First-principles data

With PBEsol+D3(BJ), we obtain for orthorhombic Na₂MgSe₂ (space group Ibam) an atomic volume of 24 Å³ per atom. In the lab, unstrained ZnSiO3 (C2/c) shows a volume of 11.05 Å³/atom (diffraction). Calculations on monoclinic ZnSiO₃ (space group C2/m) (ε_[010] = +1%, uniaxial) with MACE-MPA-0 (machine-learned potential) yield an atomic volume of 10 Å³ per atom. Calculations on orthorhombic NbZr₃O₈ (space group Pmm2) with SevenNet-l3i5 (machine-learned potential) yield an atomic volume of 12 Å³ per atom. Calculations on Ba2TaRuO6 (space group P4/mmm) with optB88-vdW yield an atomic volume of 14 Å³ per atom. Calculations on trigonal Pb₂SbBr (space group P3m1) (under biaxial strain of +0.75% in the (0001) plane) with PBE yield an atomic volume of 40 Å³ per atom. With r2SCAN, we obtain for Mo3Ni (space group Pm-3m) an atomic volume of 14 Å³ per atom. In experiments on HfN (Fm-3m), the volume is 11.53 Å³/atom (diffraction). Calculations on zinc-blende HfN with PBE yield an atomic volume of 15 Å³ per atom. Calculations on rhombohedral GaAlO₃ (space group R3̄) (ε_[112̄0] = -3%, uniaxial) with MACE-MPA-0 (machine-learned potential) yield an atomic volume of 9 Å³ per atom.